Simulation summary

Compound, Symmetry, Case, experimental value, Method, Remark, Result
WC-type MoN, P-6m2, +1.2% shear strain between [11-20] and [0001], -, PET-OMat-S (machine-learned potential), without LO-TO splitting, ω_max(Γ) 434 cm^-1
Mg3ZnZr4Rh4, I4mm, -, -, HSEsol, -, computed band gap E_g 0.00 eV
LuInS2, P63/mmc, -, -, GGA-PBEsol, -, harmonic mean of the directional hole effective masses 0.269 m_e; G_VRH 29.48 GPa; Young's modulus (Voigt–Reuss–Hill average) 73.87 GPa; C11 86.61 GPa; C12 26.43 GPa
TaZr₃Y₄As₄, "C2/m, no. 12", -, -, LAK, doubtful: it includes the strain energy of another functional's geometry, heat of formation -0.94 eV atom⁻¹
TiNbSi, "P6̄2m, no. 189", -, -, HSE06 hybrid DFT, -, heat of formation -0.78 eV atom⁻¹
ZnRb₂GeS₄, "I4̄2m, no. 121", at the lattice parameters of Rb₂ZnGeSe₄, -, HSE06 hybrid DFT, without LO-TO splitting, ω_max(Γ) 385 cm^-1
SiGe, "P6₃mc, no. 186", -, -, r2SCAN meta-GGA, doubtful, average high-frequency dielectric constant 12.87; isotropically averaged refractive index n(λ → ∞) 3.588
PbZnP₂, "P4̄m2, no. 115", -, -, r2SCAN meta-GGA, -, density ρ 5.819 g cm⁻³; mean nearest-neighbor separation 2.442 Å; lattice parameter along the a axis 4.095 Å; cell parameter along the c axis 5.692 Å; mean bond length between the Pb site and its 4 nearest neighbours 2.613 Å
CsKH2S2, Pm, -, -, GGA-PBEsol, -, heat of formation -0.78 eV atom⁻¹
GdSeF, "P4/nmm, no. 129", at the lattice parameters of GdSF, -, GGA-PBEsol, -, largest single-site spin moment (m_max) 6.878 μB
Ag2Ga2S3Se, C2, -, -, PET-OMAD-S (machine-learned potential), without LO-TO splitting, ω_max(Γ) 342 cm^-1
Al₃AuLa, "I4mm, no. 107", -, -, r2SCAN meta-GGA, -, heat of formation -0.73 eV atom⁻¹
Zn₃AgKO₄, "Cm, no. 8", +1.6% equibiaxial strain in (010), -, HSE06 hybrid DFT, without LO-TO splitting, ω_max(Γ) 585 cm^-1
NbAlO₄, "I4̄m2, no. 119", -, -, r2SCAN meta-GGA, without LO-TO splitting, ω_max(Γ) 711 cm^-1
KNaLi2Be4SbP3, Cm, -, -, r2SCAN meta-GGA, -, heat of formation -0.48 eV atom⁻¹
Al₅C₃N, "P6₃mc, no. 186", -, -, GW (G0W0 from PBEsol), -, computed minimum direct band gap 2.465 eV
LiNbO3-type MgTiO3, R3c, +1% uniaxial strain along [11-20], "unstrained MgTiO3 (R-3): highest zone-centre phonon 714 cm⁻¹ (powder, 293 K, Raman spectroscopy)", GGA-PBEsol, without LO-TO splitting, ω_max(Γ) 779 cm^-1
Zn₂SnCdTe₄, "I4̄, no. 82", -, -, HSE06 hybrid DFT, -, computed band gap E_g 0.89 eV
Ag2CdZrS4, I-42m, -, -, DFT-LDA, -, heat of formation -0.74 eV atom⁻¹
rhombohedral S, "R3̄, no. 148", at 0.5 GPa, -, r2SCAN+D3(BJ), -, minimum optical phonon frequency ω_min at the Γ point (imaginary modes negative) 98.71 cm^-1
elpasolite ScKCs₂Cl₆, "Fm3̄m, no. 225", -, -, HSE06 hybrid DFT, -, computed band gap E_g 5.71 eV
half-Heusler IrTiAs, -, -0.5% equibiaxial strain in (001), -, vdW-DF-C09, -, volume per atom 17.1 Å^3/atom
Hf₃Si₄C₇, "R3m, no. 160", -, -, RS-DDH+SOC, -, computed band gap E_g 1.37 eV
MoZnN₂, "P6₃/mmc, no. 194", -1.5% equibiaxial strain in (101̄0), -, r2SCAN meta-GGA, -, computed band gap E_g 0.56 eV